Simulation summary

formula; space group; case; functional; remark; result; measured
NbW3; No. 65; -; SevenNet-0 (machine-learned potential); -; V/N 17 Å^3/atom; -
HgTe; P3221; -; PET-OMAD-S (machine-learned potential); -; V/N 30 Å^3/atom; HgTe (F-43m): volume 34.01 Å³/atom (diffraction)
V2MoO8; -; sheet, -0.5% uniaxial strain along a shortest lattice vector; PBE; doubtful; electron affinity χ 7.1 eV; -
Sb2Te3; No. 166; -; rev-vdW-DF2; -; compression modulus 34 GPa; bulk modulus 36.1 GPa (alpha, rhombohedral, powder, equation of state from earlier experiments)
Li13Sn5; No. 164; P = 9 GPa; r2SCAN+D3(BJ)-ATM; -; density of states within about 0.4 eV of the Fermi energy 0.153 states/eV per atom; -
ScRh3Co3P4; Pm; -3.6% uniaxial strain along [010], other dimensions held; LDA; -; density of states within about 0.4 eV of the Fermi energy 0.572 states/eV per atom; -
BaSrHfTiO6; Pmm2; -; PBEsol; doubtful; hole effective mass (harmonic mean over directions) 1.278 mₑ; -
Cs2Ge2Cl3Br3; P-4m2; -; PET-OMAD-S (machine-learned potential); without LO-TO splitting; highest phonon wavenumber at q = 0 (without LO–TO splitting) 190 1/cm; -